Calculated properties

According to rSCAN, γ-TiAl has a density of states within about 0.2 eV of the Fermi level of 0.813 states/eV per atom and a mean Fermi velocity of 4.049 10⁵ m/s. At the PBEsol level, Ag3CuNi2Sn2 (Pm) (+2.25% shear strain between [100] and [010]) shows a density of states within about 0.2 eV of the Fermi level of 0.445 states/eV per atom, an energy relative to the unstrained cell of 0.414 meV/atom and a shear stress of 0.377 GPa. At the rev-vdW-DF2 level, V2NP (R-3m, No. 166) shows a density of states within about 0.2 eV of the Fermi level of 0.689 states/eV per atom and a mean Fermi velocity of 2.586 10⁵ m/s. At the AM05 level, PtTe2 (P-3m1, No. 164) shows a density of states within about 0.2 eV of the Fermi level of 0.412 states/eV per atom and a mean Fermi velocity of 5.272 10⁵ m/s. According to BLYP, Nb2Ta3Ru3 (R-3m, No. 166) has a density of states within about 0.2 eV of the Fermi level of 1.040 states/eV per atom. At the r2SCAN level, hcp Fe (P63/mmc) (+1.5% uniaxial strain along [11-20]) (remark: doubtful) shows a density of states within about 0.2 eV of the Fermi level of 1.208 states/eV per atom and a mean Fermi velocity of 3.673 10⁵ m/s. At the PBE level, C15 CaPd2 (Fd-3m) (at 1.5 GPa) shows a density of states within about 0.2 eV of the Fermi level of 0.571 states/eV per atom. At the LDA level, antifluorite Mg2Sn (at 0.5 gigapascals) shows a density of states within about 0.2 eV of the Fermi level of 0.070 states/eV per atom. At the LDA (VWN) level, HfPdSe4 (P2/m) shows a density of states within about 0.2 eV of the Fermi level of 0.288 states/eV per atom. According to r2SCAN, Ti (P6/mmm, No. 191) (uniaxial strain ∥ [11-20]: +1%) has a density of states within about 0.2 eV of the Fermi level of 0.799 states/eV per atom, a mean Fermi velocity of 2.194 10⁵ m/s, an energy relative to the unstrained cell of 0.923 meV/atom and a uniaxial stress, positive in tension of 1.764 GPa. According to LDA (VWN), V3Re (P4/mmm, No. 123) has a density of states within about 0.2 eV of the Fermi level of 1.057 states/eV per atom and a mean Fermi velocity of 3.971 10⁵ m/s. According to r2SCAN+D3(BJ), NaCl-type GdP has a density of states within about 0.2 eV of the Fermi level of 0.063 states/eV per atom, a spin polarisation near the Fermi level of 68.96 % and a largest spin moment on one atom of 6.787 μB. At the r2SCAN level, TiNiGe2 (Pmn2_1, No. 31) (uniaxial strain ∥ [100]: -2.25%) shows a density of states within about 0.2 eV of the Fermi level of 0.410 states/eV per atom. According to rSCAN, Sn2Pb3Si3 (Cm, No. 8) has a density of states within about 0.2 eV of the Fermi level of 0.212 states/eV per atom. According to LDA, Ti2CoCu (P4/mmm) (+0.5% biaxial strain in the (100) plane) has a density of states within about 0.2 eV of the Fermi level of 1.303 states/eV per atom and a mean Fermi velocity of 2.416 10⁵ m/s. According to LDA (VWN), Be2Ge (Fm-3m, No. 225) ((110)-plane biaxial strain: +1.5%) has a density of states within about 0.2 eV of the Fermi level of 0.084 states/eV per atom. At the PBEsol level, HfTi3N4 (Cmmm) (-1% biaxial strain in the (001) plane) shows a density of states within about 0.2 eV of the Fermi level of 0.404 states/eV per atom, an energy relative to the unstrained cell of 3.887 meV/atom and a mean in-plane stress, positive in tension of -6.136 GPa. According to PBEsol, Nb3MoN4 (Pmm2) has a density of states within about 0.2 eV of the Fermi level of 0.272 states/eV per atom. According to PBEsol, WVN2 (Pmm2, No. 25) has a density of states within about 0.2 eV of the Fermi level of 0.469 states/eV per atom, a mean Fermi velocity of 4.073 10⁵ m/s, a shear modulus (Hill average) of 246.1 GPa, a Young's modulus (Hill average) of 606.7 GPa, a Poisson's ratio (Hill average) of 0.233 and a longitudinal speed of sound in a polycrystal of 7.749 km/s. According to r2SCAN, Ti2CN (P-3m1, No. 164) (at the lattice parameters of Zr2CN) has a density of states within about 0.2 eV of the Fermi level of 0.506 states/eV per atom and a mean Fermi velocity of 3.129 10⁵ m/s. According to r2SCAN, stannite Cu2CoSnSe4 ((110)-plane biaxial strain: +2.4%) has a density of states within about 0.2 eV of the Fermi level of 0.184 states/eV per atom, a spin polarisation near the Fermi level of -4.61 % and a largest spin moment on one atom of 2.230 μB. At the revPBE level, B2 GaNi (Pm-3m) shows a density of states within about 0.2 eV of the Fermi level of 0.450 states/eV per atom, a mean Fermi velocity of 7.071 10⁵ m/s, a Drude plasma energy (mean over directions) of 7.007 eV and a resistivity times mean free path, ρλ (mean over directions) of 7.356 10⁻¹⁶ Ω m². According to r2SCAN, Co (Fm-3m, No. 225) has a density of states within about 0.2 eV of the Fermi level of 0.690 states/eV per atom, a mean Fermi velocity of 5.274 10⁵ m/s, a spin polarisation near the Fermi level of -64.30 % and a largest spin moment on one atom of 1.935 μB. In experiments on Co (cubic close-packed (fcc), nanocrystalline, Fm-3m), the ordered moment is 1.8 μB (film, 21.6 nm, for Co, 300 K, SQUID magnetometry). According to PBEsol, ordered NiGe0.5Si0.5 (P2_1/m, No. 11) (+1.6% biaxial strain in (100), no Poisson relaxation) has a density of states within about 0.2 eV of the Fermi level of 0.311 states/eV per atom. According to PBE, tetragonal WSi2 (I4/mmm, No. 139) ((001)-plane biaxial strain: -1.2%) has a density of states within about 0.2 eV of the Fermi level of 0.097 states/eV per atom, an energy relative to the unstrained cell of 6.395 meV/atom and a mean in-plane stress, positive in tension of -6.399 GPa. According to AM05, TiNb2N3 (P-3m1, No. 164) has a density of states within about 0.2 eV of the Fermi level of 0.434 states/eV per atom. At the PBEsol level, InAl2BSb4 (P3m1) shows a density of states within about 0.2 eV of the Fermi level of 0.098 states/eV per atom. At the SCAN level, CuAl2 (I4/mmm, No. 139) shows a density of states within about 0.2 eV of the Fermi level of 0.340 states/eV per atom and a mean Fermi velocity of 11.75 10⁵ m/s. At the r2SCAN level, YNi2Si2 (I4/mmm, No. 139) (uniaxial strain ∥ [001]: +1%) shows a density of states within about 0.2 eV of the Fermi level of 0.601 states/eV per atom. According to PBEsol, TaVN2 (P-6m2) (-2% biaxial strain in the (0001) plane) has a density of states within about 0.2 eV of the Fermi level of 0.070 states/eV per atom, an energy relative to the unstrained cell of 20.18 meV/atom and a mean in-plane stress, positive in tension of -17.18 GPa. According to PBEsol+D3, GeSi3C6 (Cm) (+1% biaxial strain in the (001) plane) has a density of states within about 0.2 eV of the Fermi level of 0.158 states/eV per atom. According to PBE, ordered W0.5Mo0.5C (P6_3/mmc, No. 194) ((0001)-plane biaxial strain: +1.5%) has a density of states within about 0.2 eV of the Fermi level of 0.315 states/eV per atom.